Computed values

vdW-DF-cx predicts that SnBi4Se7 (P-3m1) has a bulk modulus of 49 GPa.
MACE-MPA-0 (machine-learned potential) gives BaLaCd2Sn2 (P-3m1) a bulk modulus of 33 GPa.
DFT-HSE06 gives PtZr2H2 (#139) a bulk modulus of 157 GPa.
DFT-HSE06 gives CuIr (#166) a bulk modulus of 249 GPa.
DFT-PBEsol gives Cu2MgSiS3Se (#8) a bulk modulus of 80 GPa.
PET-OMat-S (machine-learned potential) predicts that MgTiPtZn (F-43m) has a bulk modulus of 120 GPa.
vdW-DF2 predicts that Bi4Te4SeS (#10) has a bulk modulus of 24 GPa.
DFT-r2SCAN gives OsB (P-6m2) a bulk modulus of 379 GPa. Measurements on it find a bulk modulus of 431 GPa (powder).
DFT-HSE06 predicts that GaAlAgKS4 (#82) has a bulk modulus of 51 GPa.
N12 gives rubidium germyl (#11) a bulk modulus of 9 GPa.
PET-OMAD-S (machine-learned potential) predicts that Hf5NbC6 (#164) has a bulk modulus of 238 GPa.
SevenNet-l3i5 (machine-learned potential) gives TaRuO4 (#109) a bulk modulus of 239 GPa.
DFT-r2SCAN gives gold (#166) a bulk modulus of 153 GPa. As measured, Au (Fm-3m) has a bulk modulus of 165 GPa.
PET-OMAD-S+D3(BJ) (machine-learned potential) predicts that LiNaCsSb (#160) has a bulk modulus of 15 GPa.
PET-MAD-S 1.6 (machine-learned potential) predicts that ScCuTe2 (#122) has a bulk modulus of 48 GPa.
PET-OMat-S (machine-learned potential) predicts that TiZrBSe (#160) has a bulk modulus of 130 GPa.
PET-OMat-S (machine-learned potential) gives Mg2Hg4SeS5 (Cm) a bulk modulus of 50 GPa.
vdW-DF-C09 gives GaAlSe5 (#82) a bulk modulus of 31 GPa.
PET-OMAD-S (machine-learned potential) gives YScN2 (#10) a bulk modulus of 171 GPa.
DFT-HSE06 predicts that cadmium orthogermanate (#121) has a bulk modulus of 76 GPa.
DFT-PBEsol predicts that CaMg2AsP (P3m1) (1 + 1 superlattice) has a bulk modulus of 57 GPa.
PET-OMat-S (machine-learned potential) predicts that AlZn2LiLa (#44) has a bulk modulus of 49 GPa.
DFT-HSE06 predicts that NbSr2O4 (#139) has a bulk modulus of 136 GPa.
DFT-PBEsol predicts that TaYSb (#129) has a bulk modulus of 115 GPa.